Computed values

Task: estimate the PBEsol result for monoclinic cerium niobate.
Answer: volume 12.9 Å^3/atom
As measured, CeNbO4 (C2/c) has a volume of 13.52 Å³/atom (diffraction).

Task: estimate the mBEEF result for Sr2ZnNP in P21/m.
Answer: volume 22.1 Å^3/atom

Q: What does vdW-DF3-opt2 give for Zn2CdInGa2 in P4mm?
A: The volume is 19.4 Å^3/atom.

Q: What does PBEsol give for NdRh2B2C in I4/mmm?
A: The volume is 12.3 Å^3/atom.